First-principles data

AlAs₅BGa₃ (R3m) was studied in r2SCAN, where its theoretical E_gap equals 0.3 eV.
Cd₂STe₂Zn (Imm2) was studied in evGW0@r2SCAN, where its theoretical E_gap equals 1.5 eV.
Within HSE06, BrCs₂IO₈ (I4̄m2) (under biaxial strain of +1.5% in the (001) plane, other dimensions fixed) is found to have a theoretical E_gap of 4.6 eV.
MgSSeTe₂Zn₃ (Pm) was studied in HISS, where its theoretical E_gap equals 1.7 eV.
MgSe₂Zn (P3m1) (at p = 4.5 GPa) was studied in LAK, where its theoretical E_gap equals 2.9 eV.
Al4ZrTiO10 (Amm2) was studied in LDA, where its theoretical E_gap equals 3.2 eV.
NbPdSi (P6̄2m) was studied in HSE06, where its theoretical E_gap equals 0.0 eV.
chalcopyrite AgAlS₂ was studied in LDA (VWN), where its theoretical E_gap equals 1.8 eV. In experiments on it, the band gap is 3.13 eV (single crystal, room-temperature gap).
Within r2SCAN, Ca₃Li₂Sr (P4mm) (with the lattice vectors of SrCa₃Zn₂) is found to have a theoretical E_gap of 0.0 eV.
Within r2SCAN, HgPb₃Se₃Te (R3m) is found to have a theoretical E_gap of 0.9 eV.
Ge₂Si₅Sn (Pmm2) was studied in optB88-vdW, where its theoretical E_gap equals 0.5 eV.
Within DD-RSH-CAM, NbO₇Sn₂Ta (Cm) (under uniaxial strain of +3% in the [001] direction, other dimensions fixed) is found to have a theoretical E_gap of 3.3 eV.
Within HSE06, C₂SiV (R3m) (with the lattice vectors of MoSiC₂) is found to have a theoretical E_gap of 0.0 eV.
H₂Mg₂O₃ (P3̄m1) was studied in DD-RSH-CAM, where its theoretical E_gap equals 8.4 eV.
chalcopyrite BeP₂Si was studied in GW (G0W0@r2SCAN), where its theoretical E_gap equals 1.9 eV.
Hg₃STe₃Zn (Amm2) was studied in r2SCAN, where its theoretical E_gap equals 0.0 eV.
Ag2ZnSnS4 (I-42m) was studied in PBEsol (remark: doubtful: the gap is so narrow that the bands may be crossed or inverted), where its theoretical E_gap equals 0.1 eV.
Within r2SCAN, GePdZr₂ (P4/mmm) is found to have a theoretical E_gap of 0.0 eV.
NaCl-type BrNa (at p = 3 GPa) was studied in PBEsol, where its theoretical E_gap equals 4.4 eV. When BrNa (NaCl structure, Fm-3m) at ambient pressure is measured, the band gap is 7.5 eV (approximate value).
Within HSE06, CaC2-type BaO₂ (under biaxial strain of -4.5% in the (110) plane, other dimensions fixed) is found to have a theoretical E_gap of 3.7 eV.
Within r2SCAN, AgIn₂LiSe₄ (I4̄) is found to have a theoretical E_gap of 1.3 eV.
Mo₃V₆W (Amm2) was studied in HSEsol, where its theoretical E_gap equals 0.0 eV.
KRb3Sr4Bi4 (I4mm) (+3.6% biaxial strain in the (001) plane) was studied in r2SCAN, where its theoretical E_gap equals 1.0 eV.
Within PBEsol, Ba₂BrH₃ (P3̄m1) (with the lattice vectors of Ba₂H₃I) is found to have a theoretical E_gap of 2.0 eV.